Computed values

Within SevenNet-l3i5 (machine-learned potential), Hf2Zr6ON (space group P4/mmm, No. 123) (P4/mmm order with 33% unlike pairs) is found to have a volume of 19.3 Å3/atom.
Within PET-OMat-S (machine-learned potential), Mo2WN (space group P63/mmc, No. 194) is found to have a volume of 13.3 Å3/atom.
Within r²SCAN, Ti4NbW3Cu4 (space group P-1, No. 2) is found to have a volume of 14.8 Å3/atom.
Within SOGGA, Hg3Zn5S5Se3 (space group P3m1, No. 156) (+0.5% biaxial strain in the (0001) plane) is found to have a volume of 22.5 Å3/atom.
Within r²SCAN, rock-salt zinc telluride is found to have a volume of 23.5 Å3/atom. Experimentally, ZnTe (F-43m) has a volume of 28.22 Å³/atom (diffraction).
Sc6CSb (space group R-3, No. 148) was studied in r²SCAN, where its volume equals 21.3 Å3/atom.
C6H10Cl4N4Ni (space group P-1) was studied in r2SCAN+D3(BJ), where its volume equals 11.9 Å3/atom.
Within LDA, LuCoGe3 (space group I4mm, No. 107) is found to have a volume of 16.4 Å3/atom.
Pt10AlGaAs2 (space group I4/mmm, No. 139) was studied in GGA-PBEsol, where its volume equals 15.5 Å3/atom.
Within r²SCAN, Sr4TeSe3 (space group P4/mmm, No. 123) is found to have a volume of 32.7 Å3/atom.
Ta8Ge (space group I4/mmm, No. 139) was studied in MS-B86bl, where its volume equals 17.5 Å3/atom.
C3H6N8 (space group P-1) was studied in r2SCAN+D3(BJ), where its volume equals 8.3 Å3/atom. In the lab, C3H6N8 (P-1) shows a volume of 8.57 Å³/atom (150 K, diffraction).
TiReSTe3 (space group P3m1, No. 156) was studied in rVV10, where its volume equals 25.7 Å3/atom.
Within HSE, Au2HgSiSSe3 (space group Cm, No. 8) is found to have a volume of 26.1 Å3/atom.
urea (CH4N2O) (at 6 GPa) was studied in LDA, where its volume equals 6.9 Å3/atom. In experiments on CH4N2O (P-421m) at ambient pressure, the volume is 9.37 Å³/atom (293 K, diffraction).
Within r2SCAN+D3(BJ), VClBr3 (space group Pmn21, No. 31) is found to have a volume of 32.1 Å3/atom.